First-principles data

Ni₆SiC₂F₆ in P3̄1m
functional: DFT (LDA)
density of states within about 0.4 eV of the Fermi energy: 0.169 states/eV per atom

CaFe₂B₂ in I4/mmm
functional: HISS
density of states within about 0.4 eV of the Fermi energy: 0.224 states/eV per atom
largest local magnetic moment (spin contribution): 1.543 μ_B

AlGaNAs in Pmm2
functional: SCAN+rVV10
density of states within about 0.4 eV of the Fermi energy: 0.115 states/eV per atom

HfTi₂PdNi₃P₄ in Pm, at 4 GPa
functional: rev-vdW-DF2
density of states within about 0.4 eV of the Fermi energy: 0.370 states/eV per atom

WCrPd₆ in Pmm2, on the lattice of WCrNi6
functional: DFT (r2SCAN)
density of states within about 0.4 eV of the Fermi energy: 0.552 states/eV per atom
largest local magnetic moment (spin contribution): 2.677 μ_B

tetrataenite (NiFe), +1.5% uniaxial strain along [100]
functional: DFT (r2SCAN)
remark: not the ground state
density of states within about 0.4 eV of the Fermi energy: 0.841 states/eV per atom
spin polarisation in the vicinity of the Fermi level: 4.06 %
largest local magnetic moment (spin contribution): 2.961 μ_B
measured: unstrained NiFe (alloy, Fm-3m): ordered moment = 2.6 μB (for Fe, neutron diffuse scattering)

Ti₃GeN₂ in P6₃/mmc, -1.5% biaxial strain in the (11-20) plane
functional: DFT (PBEsol)
density of states within about 0.4 eV of the Fermi energy: 0.447 states/eV per atom
strain energy: 7.026 meV atom⁻¹
avg. in-plane stress (+ = tension): -6.637 GPa

Zr₄In₂AlGa in Cmmm, +2% biaxial strain in the (001) plane, other dimensions held
functional: r2SCAN-L
density of states within about 0.4 eV of the Fermi energy: 0.677 states/eV per atom

TiZr₆Bi in P3
functional: HSEsol
density of states within about 0.4 eV of the Fermi energy: 1.076 states/eV per atom

Ag2CdSnSSe3 in Amm2
functional: PBEsol+D3(BJ)
density of states within about 0.4 eV of the Fermi energy: 0.326 states/eV per atom

PtCu₁₅ in P6̄m2
functional: DFT (r2SCAN)
density of states within about 0.4 eV of the Fermi energy: 0.341 states/eV per atom

Hf₂Zr₂NbS₁₀ in P3m1, +1% biaxial strain in the (0001) plane, other dimensions held
functional: rev-vdW-DF2
density of states within about 0.4 eV of the Fermi energy: 0.219 states/eV per atom
strain energy: 2.225 meV atom⁻¹
avg. in-plane stress (+ = tension): 1.604 GPa